DFT results

chalcopyrite MgSiP2, Mo atom occupying a Mg lattice site (Mo_Mg), 1 in every 16 substituted
functional: r²SCAN
remark: doubtful
calculated largest energy gap near the Fermi level: 0.830 eV
experiment: undoped MgSiP2 (chalcopyrite, I-42d): band gap 2.03 eV (298 K, pseudodirect, E perpendicular to c, photoconductivity)

NaH in #225, neutral H-site vacancy (V_H), 54 atoms per supercell
functional: HSE06@PBE
calculated largest energy gap near the Fermi level: 2.756 eV
calculated gap between the highest occupied and lowest unoccupied levels: 1.549 eV
total spin magnetic moment of the cell: 1 μB
maximum spin magnetic moment on a single atom: 0.020 μB

InGa3N4 in #25, neutral Ga-site vacancy (V_Ga) (site 1 of 2), 32 atoms per supercell
functional: HSE
remark: doubtful
calculated largest energy gap near the Fermi level: 0.846 eV
experiment: InGa3N4 (alloy, P63mc): band gap 2.55 eV (film, 105 nm, 295 K, optical transmission)

InAl2As3 in Cc, Ga substituting for In, 1 in 8
functional: HISS
calculated largest energy gap near the Fermi level: 2.426 eV
calculated gap between the highest occupied and lowest unoccupied levels: 2.426 eV

SnGe2N4 in #122, In atom occupying a Sn lattice site (In_Sn), 1 in every 4 substituted
functional: HSE
calculated largest energy gap near the Fermi level: 2.041 eV
calculated gap between the highest occupied and lowest unoccupied levels: 0.000 eV
total spin magnetic moment of the cell: 1 μB
maximum spin magnetic moment on a single atom: 0.089 μB

PbCdSeTe in #1
functional: HSE
calculated largest energy gap near the Fermi level: 0.839 eV
calculated gap between the highest occupied and lowest unoccupied levels: 0.839 eV

LiTaF6 in #148, Zn atom occupying a Li lattice site (Zn_Li), 1 in every 4 substituted
functional: SOGGA
calculated largest energy gap near the Fermi level: 5.690 eV
calculated gap between the highest occupied and lowest unoccupied levels: 0.000 eV

CsSnSb in P63mc
functional: HSE
calculated largest energy gap near the Fermi level: 0.533 eV
calculated gap between the highest occupied and lowest unoccupied levels: 0.533 eV

Cs2Au2SnS4 in #70, neutral Au-site vacancy (V_Au), 36 atoms per supercell
functional: GGA-PBEsol
remark: doubtful: it relaxed to a cell whose proportions differ from the given one's by over 8%
calculated largest energy gap near the Fermi level: 1.929 eV
calculated gap between the highest occupied and lowest unoccupied levels: 0.000 eV

SrCaHf2O6 in Imm2, neutral O interstitial, 30-atom cell
functional: HSE
calculated largest energy gap near the Fermi level: 5.897 eV
calculated gap between the highest occupied and lowest unoccupied levels: 5.897 eV

SiO2 in #15, Br atom occupying an O lattice site (Br_O) (site 1 of 3), with 4.17% bromine
functional: HISS
remark: doubtful
calculated largest energy gap near the Fermi level: 3.357 eV
experiment: undoped SiO2 (phase not stated): band gap 9.0 eV (300 K)

In2GaP3 in #31
functional: TM
calculated largest energy gap near the Fermi level: 1.001 eV
calculated gap between the highest occupied and lowest unoccupied levels: 1.001 eV

LiNbO3-type MgTiO3 in R3c
functional: SCAN0
calculated largest energy gap near the Fermi level: 6.141 eV
calculated gap between the highest occupied and lowest unoccupied levels: 6.141 eV
experiment: MgTiO3 (geikielite, R-3): band gap 3.7 eV

CdIn2GeN4 in I-42m, neutral Ar interstitial, 32-atom cell
functional: HSE
calculated largest energy gap near the Fermi level: 0.393 eV
calculated gap between the highest occupied and lowest unoccupied levels: 0.178 eV

LiOH in #129
functional: DSH
calculated largest energy gap near the Fermi level: 9.354 eV
calculated gap between the highest occupied and lowest unoccupied levels: 9.354 eV

AgInSe2O8 in #12, S atom occupying an O lattice site (S_O) (site 2 of 3), 1 in every 32 substituted
functional: RS-DDH
calculated largest energy gap near the Fermi level: 4.351 eV
calculated gap between the highest occupied and lowest unoccupied levels: 4.351 eV